Calculated properties

When Ta2BSe2 (P-3m1, no. 164) is calculated with optB86b-vdW, the volume is 17.9 Å³/atom.
We ran PBEsol on YPd2Al (Fm-3m) and found that its volume is 17.5 Å³/atom.
When NaZrMnH6 (F-43m, no. 216) is calculated with r2SCAN, the volume is 7.7 Å³/atom.
When BiNbSe2 (P-6m2, no. 187) is calculated with r2SCAN+rVV10, the volume is 24.1 Å³/atom.
When Co3Ge2Si (P6/mmm, no. 191) is calculated with r2SCAN+rVV10, the volume is 13.0 Å³/atom.
We ran HSE06 on α-copper gallium oxide and found that its volume is 11.0 Å³/atom. Experiment gives CuGaO2 (R-3m) a volume of 11.32 Å³/atom (diffraction).
When ThTe5 (P4/mcc, no. 124) is calculated with r2SCAN+rVV10, the volume is 35.6 Å³/atom.
When strontium nitride chloride (R-3m, no. 166) is calculated with r2SCAN+rVV10, the volume is 22.7 Å³/atom. When it is measured, the volume is 22.81 Å³/atom (diffraction).
When PbI2 (Fd-3m) is calculated with r2SCAN+rVV10, the volume is 43.0 Å³/atom. Measurements on PbI2 (R-3m) find a volume of 41.84 Å³/atom (diffraction).
We ran r2SCAN on Bi4MgNb2O12 (I4/mmm, no. 139) and found that its volume is 13.0 Å³/atom.
When germanium disulfide (I-42d, no. 122) is calculated with r2SCAN, the volume is 24.2 Å³/atom. Experimentally, it has a volume of 22.88 Å³/atom (diffraction).
We ran r2SCAN+D4 on SbBr2 (P4/nbm, no. 125) and found that its volume is 32.2 Å³/atom.
We ran r2SCAN+D4 on CdGa2Ge2Te2Br2 (P-3m1, no. 164) and found that its volume is 28.4 Å³/atom.
When HgGaCl4 (P-1, no. 2) is calculated with r2SCAN+D4, the volume is 27.3 Å³/atom.
When RuCu2AlSi (P4/nmm) is calculated with r2SCAN, the volume is 12.3 Å³/atom.
When CaMg2Ga2N4 (C2/m, no. 12) is calculated with r2SCAN, the volume is 12.5 Å³/atom.